## pseudobrookite Sc2TiO5
AFQMC on the volume (with the RPA's size correction) results
volume by AFQMC: 12.43 Å³ per atom
correction by AFQMC to the volume: -0.5 %
bulk modulus by AFQMC: 162 GPa

## trigonal Na3LaO3 in P-31m, no. 162
r2SCAN results
formation energy: -2.10 eV per atom

## tetragonal Ca4As2S in I-42d, no. 122
HSE06 results
calculated least direct gap: 2.37 eV

## CsSr2Nb3O10 in P4/mmm
HSE06 results
calculated least direct gap: 3.42 eV
density: 5.19 g/cm³
energy above competing phases: -8 meV/atom

## tetragonal Sc4Fe4Ge7 in I4/mmm, no. 139
r2SCAN results
spin-phonon shift at Γ: 65 cm⁻¹
lowest optical vibration at Γ in either order: 35 cm⁻¹

## triclinic Fe7Ti5O18 in P1, no. 1
the RPA on the spins' coupling (on r²SCAN+U's orbitals) results
lead of parallel spins by the RPA: -44 meV per magnetic atom

## 2H delafossite CuAlO2
r2SCAN results
bulk modulus: 188 GPa
measured: CuAlO2 (R-3m): bulk modulus = 200 GPa (high-pressure X-ray diffraction)

## cubic Ni2TaAl in Fm-3m, no. 225, (110) facet, spin-paired calculation
r2SCAN results
work function: 4.48 eV

## B2 VFe
r2SCAN results
largest atomic moment: 2.46 μB
magnetisation: 0.37 T
size of the spin polarisation at Fermi level: 33 %
measured: ordered moment = 1.14 μB (CsCl type, ordered, for Fe, approximate, derived from sublattice moments of 80% ordered sample), saturation moment per atom = 0.49 μB (CuZn type, 0 K, ordered state)

## Mg2SnSiAs4 in I-4
r²SCAN+rVV10 results
volume: 25.2 Å³ per atom

## trigonal Bi3SeS2 in P-3m1, no. 164
rev-vdW-DF2 results
density: 7.52 g/cm³
energy above competing phases: 35 meV/atom
states at Fermi level: 0.10 per eV per atom

## orthorhombic ZrTi2S in Cmcm, no. 63
PBEsol+DMFT at 600 K with a fixed double counting, paramagnetic results
paramagnet's gap by DMFT: 0.0 eV
mass enhancement by DMFT: 1.19
electronic heat capacity coefficient γ by DMFT, per formula unit: 7.2 mJ/(mol K²)
instantaneous local moment by DMFT: 1.646 μB
lasting local moment by DMFT: 0.16 μB

## monoclinic Mg4VO5 in C2/m, no. 12
HSE06 results
Young's modulus in HSE06: 307 GPa
shear modulus in HSE06: 128 GPa
bulk modulus in HSE06: 171 GPa
acoustic impedance: 37.06 MRayl

## orthorhombic Pd2S3 in Pmmn, no. 59
rev-vdW-DF2 results
density: 4.82 g/cm³
energy above competing phases: 74 meV/atom

## MgZn2Te3 in Cc
HSE06 results
calculated least direct gap: 2.59 eV

## tetragonal Be2TeSe in P-4m2, no. 115
r2SCAN results
formation energy: -0.66 eV per atom